Simulation summary

| compound | symmetry | case | functional | remark | result | measured |
|---|---|---|---|---|---|---|
| trigonal BaZrNb2O8 (barium zirconium niobium oxide) | P-3m1 | (10-10)-oriented surface, thickness t = 5.1 Å | TASK | - | ionization potential 6.1 eV | - |
| trigonal Cd1 Pb2 Se2 Te1 | P-3m1 | (11-20)-oriented surface, thickness t = 8.6 Å | TASK | - | calculated smallest direct gap 2.276 eV | - |
| chalcopyrite CuAlS2 | I-42d | Al-site Ni, substitution level 1/8 | PBEsol+DMFT | - | largest lasting moment of a d shell in the paramagnet 0.497 μB; largest instantaneous moment of a d shell 1.036 μB | - |
| intermetallic SrLa4Ag5 | - | (110) surface slab, t ≈ 8 Å, outermost Ag atoms replaced with Zn | BEEF-vdW | - | density of states within about 0.2 eV of the Fermi level 1.285 states/eV per atom | - |
| tetragonal Ge1 O4 Zr1 | I41/a | Zr-site Ga, substitution level 1/8 | LDA | doubtful | net spin moment of the cell 0.439 μB; largest spin moment on one atom 0.030 μB | - |
| triclinic Cd2 Hg3 S6 Se2 Zn3 | P1 | - | PBEsol+D3 | doubtful: it includes the strain energy of another functional's geometry | energy of mixing from CdZn3S3Se and CdHg3S3Se in the Cm structure 0.244 meV/atom | - |
| tetragonal intermetallic CaMg2Au2 | P4/mmm | neutral Mg antisite on the Au site, 30-atom host supercell, chemical potentials taken from the elemental phases | PET-OMat-S (machine-learned potential) | - | defect formation energy 1.4 eV | - |
| trigonal intermetallic Ni2AuIn2 | P3m1 | Au-site Pt (6-fold site), substitution level 1/6 | HSE06 | - | density of states within about 0.4 eV of the Fermi level 0.403 states/eV per atom | - |
| monoclinic intermetallic Fe10CoPd | C2/m | - | EAM (force field) | - | transverse speed of sound in a polycrystal 3.001 km/s; elastic Debye temperature 438.3 K | - |
| trigonal Cs1 Ge1 I1 O6 | P312 | neutral native I interstitial, 27-atom host supercell, chemical potentials taken from the elemental phases | SevenNet-l3i5 (machine-learned potential) | - | defect formation energy 1.1 eV | - |
| cubic intermetallic Mg7Au | Fm-3m | Mg-site Ca (next to 12 Mg), substitution level 1/56 | rMS-RPBEl | doubtful | substitution energy 0.6 eV | - |
| orthorhombic Ca2MnO4 (calcium manganese oxide) | Cmce | - | DD-r²SCANH | not the ground state | calculated widest gap near the Fermi level 1.990 eV; calculated gap between filled and empty levels 1.990 eV; largest spin moment on one atom 2.830 μB | Ca2MnO4 (I41/acd): ordered moment 2.6 μB (for Mn, 1.5 K, neutron powder diffraction) |
| orthorhombic CoCrO4 (cobalt chromium oxide) | Cmcm | (110)-oriented surface, thickness t = 8.9 Å | HSE12s | - | largest spin moment on one atom 2.728 μB | - |
| MnN | I4/mmm | Au substituting for Mn, 1 in 16 | MS-B86bl | doubtful: it includes the strain energy of another functional's geometry | substitution energy 5.4 eV | - |
| cubic Mg1 O6 S1 Sr2 | Fm-3m | Mg-site Li, substitution level 1/4 | r2SCAN | - | calculated widest gap near the Fermi level 3.259 eV; calculated gap between filled and empty levels 0.000 eV | - |
| hexagonal Hf6NiSi2 (hafnium nickel silicide) | P-62m | Si-site Al, substitution level 1/6 | r2SCAN | - | density of states within about 0.4 eV of the Fermi level 0.788 states/eV per atom | - |